DFT results

According to revPBE+D3(BJ), α-alane (AlH₃) (at 20 GPa) has an atomic volume of 6 Å³/atom. In experiments on AlH3 (Pnnm) at ambient pressure, the volume is 9.52 Å³/atom (293 K, diffraction).
At the TPSS level, Ir1 Rh2 Ta1 in P4/mmm shows an atomic volume of 15 Å³/atom.
At the DFT-PBE level, Ir2 La1 Si2 in I4/mmm shows an atomic volume of 18 Å³/atom. In experiments on Ir2 La1 Si2 (I4/mmm), the volume is 17.18 Å³/atom (diffraction).
At the DFT-PBEsol level, Mg1 O3 Zn2 in P3m1 shows an atomic volume of 12 Å³/atom.
According to DFT-PBEsol, Ca3 Pb1 Te4 in Pm3̄m has an atomic volume of 32 Å³/atom.
At the DFT (LDA) level, zinc-blende AlP in F-43m (-0.8% biaxial strain in the (110) plane) shows an atomic volume of 20 Å³/atom.
According to DFT (LDA), K1 Li2 Sb1 in Fm3̄m has an atomic volume of 21 Å³/atom.
At the PET-OMAD-S (machine-learned potential) level, half-Heusler LuPtSb shows an atomic volume of 22 Å³/atom.